First-principles data

Formula & Space group & System & experimental value & Method & Result \\
\hline
α-Sn & Fd-3m & +1% biaxial strain in the (001) plane, other dimensions held & unstrained Sn (Fd-3m): band gap 0 eV (at an unstated temperature) & PBEsol & calculated energy gap 0.0 eV \\
Li3TlTe3 & #221 & - & - & PBE & lowest q = 0 optical phonon frequency ν_opt (minus sign if imaginary) 24.52 cm^-1 \\